compound; symmetry; case; measured; theory; result
wurtzite indium nitride; -; -1% uniaxial deformation along [0001]; "InN (P63mc): C11 225 GPa (film, grazing-incidence inelastic x-ray scattering), C13 108 GPa (film, grazing-incidence inelastic x-ray scattering), C33 265 GPa (film, grazing-incidence inelastic x-ray scattering); unstrained InN (P63mc): C12 104 GPa (298 K)"; PBEsol; "isotropic shear modulus μ (Hill approximation) 53.32 GPa; Young's modulus (Voigt–Reuss–Hill average) 141.6 GPa; c11 216.4 GPa; c12 109.4 GPa; c13 92.62 GPa; c33 214.7 GPa"
hexagonal HfZr2NbN4; P-6m2, hexagonal; -; -; PET-MAD-S 1.6 (machine-learned potential); "isotropic shear modulus μ (Hill approximation) 174.3 GPa; Young's modulus (Voigt–Reuss–Hill average) 420.2 GPa; c11 485.5 GPa; c12 128.2 GPa; c13 94.47 GPa; c33 533.8 GPa"
IrO2; P42/mnm; at 6 GPa; -; PET-OMAD-S (machine-learned potential); "isotropic shear modulus μ (Hill approximation) 95.45 GPa; Young's modulus (Voigt–Reuss–Hill average) 259.9 GPa; c11 342.3 GPa; c12 309.7 GPa; c13 224.1 GPa; c33 667.9 GPa"
trigonal ScInGaN3; P3m1, trigonal; -; -; PET-OMAD-S (machine-learned potential); "isotropic shear modulus μ (Hill approximation) 93.31 GPa; Young's modulus (Voigt–Reuss–Hill average) 241.3 GPa; c11 342.4 GPa; c12 149.9 GPa; c13 97.65 GPa; c33 372.4 GPa"
hexagonal potassium antimonide; -; -; -; PET-OMAD-S (machine-learned potential); "isotropic shear modulus μ (Hill approximation) 6.46 GPa; Young's modulus (Voigt–Reuss–Hill average) 16.50 GPa; c11 23.85 GPa; c12 10.70 GPa; c13 3.74 GPa; c33 27.23 GPa"
elpasolite K2NaInF6; -; -; -; PBEsol; "isotropic shear modulus μ (Hill approximation) 22.56 GPa; Young's modulus (Voigt–Reuss–Hill average) 57.55 GPa; c11 90.10 GPa; c12 19.04 GPa; c44 16.50 GPa"
tetragonal Li2Zn2AsP; P-4m2, tetragonal; -; -; PET-OMAD-S (machine-learned potential); "isotropic shear modulus μ (Hill approximation) 46.94 GPa; Young's modulus (Voigt–Reuss–Hill average) 112.5 GPa; highest zone-center phonon frequency of the computed cell 390.1 1/cm; LiZnP–LiZnAs mixing energy (F-43m endmembers as reference) 4.751 meV per atom; isotropic Poisson ratio (VRH) 0.199; polycrystalline longitudinal sound velocity 5.376 km s⁻¹"
rocksalt lead telluride; Fm-3m, cubic; -; shear modulus 22 GPa (cubic, polycrystal, 293 K, isotropic average from single-crystal data), Young's modulus 58 GPa, Poisson's ratio 0.27 (cubic, 293 K, polycrystal average from single-crystal data), longitudinal speed of sound 2900 m/s (NaCl type), transverse speed of sound 1610 m/s (rock-salt, ultrasonic); PBEsol; "isotropic shear modulus μ (Hill approximation) 27.31 GPa; Young's modulus (Voigt–Reuss–Hill average) 68.16 GPa; isotropic Poisson ratio (VRH) 0.248; polycrystalline longitudinal sound velocity 3.129 km s⁻¹; transverse sound velocity vt of the polycrystalline aggregate 1.812 km s⁻¹"